Calculated properties

1. Ti₂TaNbRu₄ in #123, point defect Bi(Ta), site fraction 1/4: GGA-PBEsol (remark: doubtful) density of electronic states g(E) within roughly 0.4 eV on either side of the Fermi level 0.773 states/eV per atom
2. Bi₂Te₂S in #166: MACE-MPA-0+D3(BJ) (machine-learned potential) V/N 30.9 Å³ per atom; vs measured: volume 32.48 Å³/atom (diffraction)
3. PtPdGe2 in Pmn21, (010) surface, 11.4 Å film: GGA-PBEsol vacuum work function 4.70 eV
4. GaScIn₂O₆ in #146: MACE-MPA-0 (machine-learned potential) elastic-constant Debye temperature TD 484.0 K
5. B20 CoSi in P213, Ga substituting for Si, 1 in 16: GGA-PBE (remark: doubtful) total magnetic moment per cell 0.418 Bohr magnetons, maximum local spin moment 0.036 Bohr magnetons
6. Hf₂Zr₂Se₃S₅, freestanding sheet: HSE06@PBE ionization energy 6.48 eV
7. rhombohedral SbI3 in R-3, sheet, 3 layers: LDA (remark: doubtful: the result may have an error that comes from the set-up or the analysis) effective mass of electrons 0.35 m₀
8. GaAl2P2As in P3m1, Pb substituting for Al (next to 3 As and 1 P), 1 in 8: SevenNet-l3i5 (machine-learned potential) substitutional energy 1.87 eV
9. HgAg₃ in #221, (111)-oriented surface, t_film = 4.7 Å: SevenNet-0 (machine-learned potential) surface energy 0.52 J m-2
10. Sb2Se2Te in R-3m, sheet, 2 layers: PBE+D4 cleaving energy 0.42 J m-2
11. shandite-type Co₃Pb₂S₂ in #166, point defect Al(Pb) (8-fold site), with 25% aluminum: r²SCAN unit-cell parameter a 5.354 Å, lattice parameter c 13.85 Å, avg. dopant–NN distance (8 neighbors) 2.766 Å, relative change in volume per atom -5.840 %
12. wurtzite AlSb, (11-20)-oriented surface, t_film = 8.7 Å: HSE06@PBE ionization energy 5.34 eV; vs measured: AlSb (F-43m): ionisation energy 5.2 eV